Calculated properties

compound	symmetry	system	theory	result	observed
NaBa2SrCdAsS3	R3m	-	an optimally tuned hybrid with spin-orbit coupling	calculated energy band gap 2.10 eV	-
Al31As16Bi2Sb15	P1	-	HSEsol	calculated band gap with SOC 0.58 eV; energy relative to the most stable decomposition products 49 meV/atom	-
BaCrO4 (barium chromate)	I41/a	-	hybrid DFT (HSE06)	calculated energy band gap 4.07 eV	BaCrO4 (Pnma): band gap = 2.63 eV (powder, UV-visible diffuse reflectance)
InS2Sc	R-3m	(0001) face	r2SCAN+rVV10	ionisation energy 4.70 eV	-
Al2BeN4Sn	Pmn21	-	DFT (r2SCAN)	crystallographic density Dx 4.61 g/cm^3; energy relative to the most stable decomposition products 37 meV/atom; E_coh 5.20 eV atom⁻¹	-
vysotskite (palladium sulfide)	P42/m	-	DFT (r2SCAN)	magnetic moment per atom 0.00 Bohr magnetons per atom	-
Ba6O2Sn	C2/m	(001) face	r2SCAN+rVV10	surface energy per unit area 0.25 J/m²	-
GdIn31O48	P1	-	DFT (r2SCAN)	bulk modulus 158 GPa	-